DFT results

formula & space group & system & measured & theory & remark & result \\
\hline
C15 Co$_2$Ta & Fd$\bar{3}$m & - & volume 12.59 Å³/atom (diffraction) & DFT (PBEsol) & - & cell volume per atom 12.2 Å³/atom \\
PbGe$_3$O$_8$ & C2/m & - & - & DFT (r2SCAN) & - & volumetric mass density 7.357 g/cm³; mean distance to the closest neighbouring atom 1.913 Å; a 8.993 Å; b-axis lattice constant 6.047 Å; c 4.592 Å; conventional unit cell angle β 91.31 ° \\
magnesium boronitride & P4/mmm & - & - & M11 & - & calculated smallest direct gap 6.478 eV \\
hexagonal Fe$_3$Ge & - & -3.6% isotropic strain within the (0001) plane & unstrained Fe3Ge (hexagonal, P63/mmc): saturation moment per atom 1.5 μB & DFT-LDA & - & magnetic moment 1.19 μB per atom \\
Cu$_3$NS$_4$ & I$\bar{4}$2m & - & - & DFT (PBEsol) & - & heat of formation 0.14 eV atom⁻¹ \\
ordered Sc$_{0.8}$Ga$_{0.2}$N & I$\bar{4}$m2 & - & - & OFR2 & - & cell volume per atom 13.7 Å³/atom \\
Sc2NiIn8 & P4/mmm & - & - & DFT (PBEsol) & - & heat of formation -0.31 eV atom⁻¹ \\
zirconium oxide & Pbcn & - & ZrO2 (P21/c): volume 11.70 Å³/atom (diffraction) & N12 & - & cell volume per atom 12.2 Å³/atom \\
BaCaN4 & C2 & +3% shear strain between [001] and [010] & - & WC & - & near-Fermi-level density of states (DOS, window half-width ≈ 0.2 eV) 0.441 states/eV per atom \\
Mo$_3$TiS$_2$Te$_6$ & P3m1 & - & - & DFT-LDA & doubtful: it includes the strain energy of another functional's geometry & heat of formation -0.50 eV atom⁻¹ \\
ordered Ba$_{0.75}$Ca$_{0.25}$S & I4/mmm & - & - & DD-RSH-CAM & - & calculated VBM–CBM gap 3.79 eV \\
Ru$_7$Ir$_5$ & P3m1 & - & - & PBEsol+DMFT & - & maximum PM-phase persistent d-shell moment 0.118 μB; highest instantaneous on-site magnetic moment of the d electrons 1.586 μB; quasiparticle mass enhancement 1.109 \\
BaLa2MgS5 & I4/mcm & +1% uniaxial strain along [110] & - & hybrid DFT (HSE06) & - & calculated smallest direct gap 2.323 eV \\
K2TaNbO6 & P4/mmm & - & KTa0.5Nb0.5O3 (alloy): band gap 3.6 eV & GW (G0W0@r²SCAN) & - & calculated VBM–CBM gap 2.73 eV \\
MnNi$_3$Y$_2$Ge$_4$ & P$\bar{4}$m2 & -1.6% isotropic strain within the (001) plane & - & DFT (r2SCAN) & - & a 3.971 Å; c 10.18 Å; volumetric mass density 7.234 g/cm³; mean distance to the closest neighbouring atom 2.512 Å; minimum first-shell distance around Y 3.038 Å; first-shell Y bond distance (max.) 3.293 Å \\
CrZnSi$_4$O$_{10}$ & P4/ncc & - & - & SevenNet-0 (machine-learned potential) & - & cell volume per atom 12.6 Å³/atom \\
Y2NbCu6 & P6/mmm & - & - & PET-OMat-S (machine-learned potential) & - & C44 23.98 GPa; VRH Poisson's ratio 0.360; v$_L$ (polycrystal) 4.169 km/s; transverse sound velocity v$_t$ of the polycrystalline aggregate 1.948 km/s; Debye temperature from elastic constants 257.1 K \\
CuTi$_3$ & Pm$\bar{3}$m & - & CuTi3 (P4/mmm): volume 15.53 Å³/atom (diffraction) & r²SCAN+rVV10 & - & cell volume per atom 15.4 Å³/atom \\
Pt5PbP & P4/mmm & +2.4% biaxial strain in the (110) plane & - & DFT (r2SCAN) & - & near-Fermi-level density of states (DOS, window half-width ≈ 0.2 eV) 0.354 states/eV per atom; strain energy per atom 19.86 meV/atom; mean biaxial stress (tension positive) 7.637 GPa \\
Sc2OS2 & P4/nmm & +2.4% biaxial strain in the (001) plane & - & DFT (r2SCAN) & - & cell volume per atom 17.8 Å³/atom \\
Ni$_3$Ru$_2$CoSi$_6$ & P4mm & - & - & hybrid DFT (HSE06) & - & near-Fermi-level density of states (DOS, window half-width ≈ 0.4 eV) 0.220 states/eV per atom \\
LaSO & Cmce & -3.6% isotropic strain within the (010) plane & unstrained LaSO (Cmce): volume 19.43 Å³/atom (diffraction) & PBEsol+D3(BJ) & - & cell volume per atom 17.7 Å³/atom \\
Ga$_2$Sr$_2$Se$_5$ & Ima2 & - & - & hybrid DFT (HSE06) & - & calculated smallest direct gap 0.885 eV \\
GeI3 & R-3 & at 4 GPa & - & rev-vdW-DF2 & - & calculated VBM–CBM gap 1.13 eV \\